Relaxed structures from a DFT study of interstitial K in HfS2 (P-3m1)

They can include metastable forms and reference structures, such as a clean host or a free molecule. Learned potentials proposed many of the starting structures, and made any amorphous part.

A periodic cell (Hf18KS36, charge +1), relaxed in r2SCAN+rVV10 with forces of up to 0.11 eV/Å left:
55
Lattice="10.8913 0 0 5.4457 9.4321 0 0 0 11.7602" pbc="T T T"
S 10.881 2.114 1.121
S 7.261 8.381 1.115
S 14.505 8.385 1.122
S 3.594 2.08 1.292
S 7.284 2.078 1.295
S 9.05 5.23 1.295
S 12.715 5.232 1.294
S 5.437 5.275 1.289
S 10.885 8.41 1.29
K 10.894 0.009 2.92
S 5.457 1.037 4.549
S 3.62 4.211 4.539
S 7.293 4.21 4.542
S 10.905 4.168 4.539
S 9.062 7.362 4.549
S 12.749 7.36 4.543
S 1.838 1.063 4.717
S 9.076 1.063 4.722
S 5.457 7.332 4.72
Hf 5.456 3.161 5.947
Hf 10.908 6.292 5.899
Hf 3.677 0.009 6.039
Hf 7.23 0.004 6.036
Hf 1.842 3.185 6.03
Hf 9.076 3.19 6.027
Hf 3.617 6.26 6.029
Hf 7.296 6.264 6.027
Hf 0.005 0.006 6.275
S 3.672 2.128 7.425
S 7.239 2.124 7.42
S 5.455 5.213 7.422
S 9.124 5.27 7.428
S 12.682 5.269 7.43
S 10.903 8.344 7.43
S 10.904 2.173 7.491
S 7.33 8.355 7.491
S 14.474 8.354 7.492
S 1.867 1.088 10.105
S 9.009 1.087 10.103
S 5.439 7.271 10.106
S 5.438 1.094 10.166
S 3.662 4.174 10.174
S 7.218 4.174 10.168
S 10.883 4.232 10.178
S 9.101 7.322 10.172
S 12.665 7.321 10.172
Hf 10.888 0.005 11.322
Hf 3.665 0.003 11.562
Hf 7.221 0.004 11.561
Hf 9.044 3.175 11.571
Hf 12.721 3.176 11.568
Hf 7.272 6.256 11.567
Hf 10.882 6.289 11.649
Hf 14.494 6.262 11.567
Hf 5.442 3.143 11.699

A periodic cell (Hf36KS72, charge +1), relaxed in r2SCAN+rVV10:
109
Lattice="10.8913 -6.2881 -5.8801 0 12.5762 -5.8801 10.8913 6.2881 5.8801" pbc="T T T"
K 10.893 6.287 -8.825
S 10.895 -2 -7.454
S 3.717 10.425 -7.451
S 18.07 10.424 -7.453
S 9.075 1.125 -7.256
S 12.71 1.122 -7.253
S 5.518 7.292 -7.252
S 16.27 7.289 -7.252
S 7.331 10.431 -7.258
S 7.318 4.22 -7.169
S 14.469 4.218 -7.166
S 10.892 10.41 -7.167
S 14.454 10.436 -7.25
S 10.893 4.206 -6.962
S 9.094 7.322 -6.961
S 12.693 7.322 -6.96
Hf 10.89 -0.002 -5.886
Hf 5.445 3.134 -5.857
Hf 16.346 3.135 -5.856
Hf 5.448 9.429 -5.884
Hf 16.341 9.426 -5.884
Hf 7.261 12.565 -5.886
Hf 10.896 12.577 -5.855
Hf 9.052 3.104 -5.672
Hf 12.733 3.102 -5.671
Hf 7.22 6.279 -5.67
Hf 14.567 6.279 -5.669
Hf 9.057 9.467 -5.671
Hf 12.724 9.467 -5.669
Hf 10.892 6.282 -5.38
S 10.894 -4.216 -4.811
S 1.8 11.533 -4.807
S 19.985 11.533 -4.808
S 9.076 -1.133 -4.518
S 12.707 -1.134 -4.521
S 3.564 8.422 -4.515
S 18.225 8.417 -4.515
S 5.375 11.562 -4.513
S 16.406 11.565 -4.518
S 7.204 2.03 -4.368
S 14.584 2.031 -4.37
S 5.365 5.211 -4.371
S 16.421 5.211 -4.367
S 9.058 11.606 -4.369
S 12.73 11.605 -4.366
S 10.891 1.994 -4.317
S 7.175 8.428 -4.316
S 14.609 8.43 -4.316
S 9 5.189 -4.189
S 12.785 5.189 -4.19
S 10.89 8.468 -4.189
S 1.895 1.085 -1.702
S 19.892 1.087 -1.7
S 10.893 16.672 -1.7
S 5.529 1.068 -1.519
S 16.256 1.065 -1.523
S 3.69 4.247 -1.527
S 18.091 4.246 -1.522
S 9.056 13.537 -1.521
S 12.727 13.538 -1.522
S 9.091 1.024 -1.424
S 12.692 1.025 -1.43
S 7.273 4.195 -1.442
S 10.896 4.181 -1.43
S 14.512 4.193 -1.446
S 9.071 7.334 -1.43
S 12.713 7.333 -1.432
S 5.439 7.353 -1.429
S 16.347 7.352 -1.43
S 7.239 10.471 -1.428
S 10.89 10.462 -1.441
S 14.546 10.471 -1.423
Hf 3.676 -0.002 -0.218
Hf 18.11 -0.001 -0.221
Hf 1.843 3.173 -0.222
Hf 19.944 3.176 -0.221
Hf 9.06 15.674 -0.217
Hf 12.727 15.675 -0.218
Hf 14.52 0 -0.005
Hf 5.448 3.147 -0.036
Hf 9.078 3.137 -0.007
Hf 12.712 3.133 -0.007
Hf 16.33 3.14 -0.035
Hf 3.637 6.281 -0.006
Hf 7.258 6.287 -0.005
Hf 10.892 6.284 -0.008
Hf 14.527 6.283 -0.008
Hf 18.151 6.284 -0.007
Hf 9.072 9.429 -0.005
Hf 12.708 9.427 -0.005
Hf 7.265 12.568 -0.004
Hf 10.893 12.566 -0.033
Hf 14.521 12.573 -0.005
S 3.576 2.059 1.278
S 18.209 2.06 1.275
S 10.894 14.732 1.28
S 7.238 2.094 1.41
S 10.894 2.104 1.432
S 14.545 2.096 1.419
S 5.442 5.216 1.418
S 9.072 5.234 1.417
S 12.713 5.231 1.414
S 16.345 5.213 1.414
S 7.273 8.372 1.436
S 10.89 8.383 1.418
S 14.514 8.372 1.431
S 9.094 11.538 1.418
S 12.694 11.538 1.415
Hf 10.894 6.282 5.37

A periodic cell (Hf18KS36, charge +1), relaxed in HSE06:
55
Lattice="10.8913 0 0 5.4457 9.4321 0 0 0 11.7602" pbc="T T T"
S 10.881 2.102 1.116
S 7.255 8.387 1.112
S 14.514 8.389 1.119
S 3.591 2.079 1.292
S 7.287 2.078 1.297
S 9.046 5.228 1.297
S 12.721 5.232 1.297
S 5.438 5.278 1.29
S 10.887 8.416 1.295
K 10.894 0.007 2.919
S 5.456 1.033 4.547
S 3.613 4.213 4.536
S 7.297 4.212 4.54
S 10.903 4.161 4.537
S 9.058 7.362 4.549
S 12.752 7.362 4.542
S 1.826 1.058 4.719
S 9.086 1.058 4.724
S 5.456 7.342 4.723
Hf 5.455 3.162 5.932
Hf 10.909 6.29 5.885
Hf 3.676 0.01 6.035
Hf 7.231 0.004 6.032
Hf 1.841 3.186 6.027
Hf 9.076 3.189 6.024
Hf 3.615 6.259 6.027
Hf 7.295 6.263 6.025
Hf 0.005 0.006 6.292
S 3.674 2.13 7.412
S 7.236 2.126 7.406
S 5.454 5.211 7.41
S 9.13 5.272 7.42
S 12.676 5.27 7.423
S 10.902 8.338 7.419
S 10.903 2.179 7.491
S 7.334 8.352 7.491
S 14.468 8.35 7.492
S 1.874 1.09 10.106
S 9.005 1.09 10.104
S 5.439 7.265 10.108
S 5.44 1.101 10.173
S 3.669 4.17 10.182
S 7.212 4.171 10.175
S 10.883 4.235 10.191
S 9.104 7.321 10.185
S 12.663 7.32 10.185
Hf 10.888 0.006 11.306
Hf 3.669 0.004 11.564
Hf 7.219 0.006 11.564
Hf 9.042 3.176 11.573
Hf 12.722 3.179 11.571
Hf 7.272 6.254 11.571
Hf 14.495 6.261 11.57
Hf 5.442 3.142 11.711
Hf 10.881 6.29 11.665

A periodic cell (Hf18KS36, net moment 1 μB), relaxed in HSE06:
55
Lattice="10.8913 0 0 5.4457 9.4321 0 0 0 11.7602" pbc="T T T"
S 10.881 2.099 1.124
S 7.258 8.381 1.128
S 14.509 8.382 1.139
S 3.597 2.073 1.312
S 7.281 2.075 1.313
S 9.042 5.221 1.306
S 12.723 5.225 1.313
S 5.438 5.269 1.313
S 10.888 8.403 1.311
K 10.894 0.006 2.918
S 5.453 1.041 4.528
S 3.617 4.218 4.523
S 7.299 4.222 4.531
S 10.903 4.172 4.522
S 9.061 7.368 4.526
S 12.744 7.37 4.526
S 1.831 1.062 4.698
S 9.084 1.063 4.708
S 5.46 7.345 4.712
Hf 5.455 3.158 5.925
Hf 10.905 6.296 5.886
Hf 3.679 0.008 6.023
Hf 7.226 0.005 6.016
Hf 1.845 3.186 6.018
Hf 9.075 3.191 6.016
Hf 7.3 6.269 6.018
Hf 14.502 6.265 6.013
Hf 0.007 0.008 6.273
S 3.676 2.127 7.411
S 7.237 2.123 7.405
S 5.452 5.212 7.405
S 9.128 5.27 7.417
S 12.677 5.269 7.42
S 10.904 8.341 7.422
S 10.902 2.177 7.481
S 7.332 8.356 7.483
S 14.467 8.353 7.485
S 1.875 1.089 10.112
S 9.008 1.087 10.114
S 5.439 7.266 10.117
S 5.437 1.101 10.174
S 3.664 4.174 10.178
S 7.213 4.173 10.18
S 10.889 4.232 10.193
S 9.104 7.321 10.192
S 12.665 7.317 10.187
Hf 10.888 0.003 11.324
Hf 3.671 0.006 11.581
Hf 7.215 0.004 11.575
Hf 1.839 3.177 11.584
Hf 9.041 3.173 11.579
Hf 7.267 6.253 11.581
Hf 14.496 6.258 11.579
Hf 5.437 3.144 11.711
Hf 10.886 6.287 11.672

A periodic cell (Hf18KS36, charge +1), relaxed in DD-RSH-CAM:
55
Lattice="10.8913 0 0 5.4457 9.4321 0 0 0 11.7602" pbc="T T T"
S 10.882 2.1 1.118
S 7.253 8.388 1.115
S 14.516 8.39 1.122
S 3.59 2.078 1.296
S 7.287 2.078 1.3
S 9.045 5.228 1.3
S 12.723 5.232 1.3
S 5.438 5.279 1.296
S 10.887 8.418 1.298
K 10.894 0.007 2.919
S 5.456 1.03 4.543
S 3.613 4.213 4.534
S 7.297 4.213 4.537
S 10.903 4.161 4.535
S 9.057 7.364 4.544
S 12.752 7.364 4.539
S 1.824 1.056 4.716
S 9.088 1.056 4.721
S 5.456 7.345 4.72
Hf 5.456 3.159 5.93
Hf 10.908 6.292 5.883
Hf 3.675 0.009 6.035
Hf 7.231 0.005 6.032
Hf 1.841 3.184 6.028
Hf 9.076 3.188 6.024
Hf 3.616 6.261 6.027
Hf 7.296 6.265 6.025
Hf 0.006 0.006 6.296
S 3.675 2.13 7.415
S 7.236 2.126 7.411
S 5.455 5.21 7.412
S 9.131 5.273 7.423
S 12.674 5.271 7.425
S 10.902 8.337 7.423
S 10.903 2.18 7.497
S 7.336 8.352 7.497
S 14.467 8.35 7.497
S 1.875 1.091 10.101
S 9.004 1.09 10.099
S 5.439 7.263 10.102
S 5.439 1.103 10.17
S 3.669 4.17 10.177
S 7.21 4.17 10.172
S 10.883 4.236 10.188
S 9.104 7.32 10.183
S 12.664 7.318 10.183
Hf 10.888 0.005 11.302
Hf 3.668 0.005 11.564
Hf 7.22 0.006 11.564
Hf 9.042 3.176 11.573
Hf 12.723 3.179 11.57
Hf 7.27 6.254 11.57
Hf 14.497 6.261 11.57
Hf 5.441 3.143 11.713
Hf 10.882 6.29 11.668

A periodic cell (Hf18KS36, net moment 1 μB), relaxed in DD-RSH-CAM:
55
Lattice="10.8913 0 0 5.4457 9.4321 0 0 0 11.7602" pbc="T T T"
S 10.881 2.099 1.125
S 7.257 8.381 1.128
S 14.51 8.382 1.139
S 3.596 2.072 1.312
S 7.281 2.074 1.313
S 9.042 5.221 1.307
S 12.724 5.224 1.314
S 5.438 5.27 1.314
S 10.888 8.404 1.312
K 10.894 0.006 2.918
S 5.453 1.041 4.527
S 3.617 4.219 4.522
S 7.299 4.222 4.53
S 10.903 4.172 4.522
S 9.06 7.369 4.525
S 12.744 7.37 4.525
S 1.83 1.062 4.698
S 9.085 1.063 4.708
S 5.46 7.346 4.712
Hf 5.455 3.158 5.925
Hf 10.904 6.296 5.886
Hf 3.679 0.008 6.025
Hf 7.226 0.005 6.018
Hf 1.845 3.185 6.02
Hf 9.075 3.19 6.017
Hf 7.299 6.27 6.02
Hf 14.503 6.265 6.015
Hf 0.007 0.008 6.276
S 3.676 2.127 7.414
S 7.237 2.123 7.408
S 5.453 5.211 7.408
S 9.128 5.27 7.42
S 12.677 5.27 7.423
S 10.904 8.341 7.425
S 10.902 2.178 7.486
S 7.332 8.355 7.489
S 14.466 8.353 7.49
S 1.875 1.09 10.107
S 9.008 1.087 10.108
S 5.439 7.265 10.112
S 5.437 1.102 10.171
S 3.665 4.173 10.175
S 7.212 4.173 10.177
S 10.889 4.233 10.19
S 9.104 7.321 10.188
S 12.665 7.317 10.183
Hf 10.888 0.003 11.321
Hf 3.671 0.006 11.579
Hf 7.215 0.004 11.573
Hf 1.839 3.177 11.582
Hf 9.041 3.173 11.577
Hf 7.267 6.253 11.58
Hf 14.496 6.258 11.578
Hf 5.437 3.145 11.71
Hf 10.886 6.287 11.673
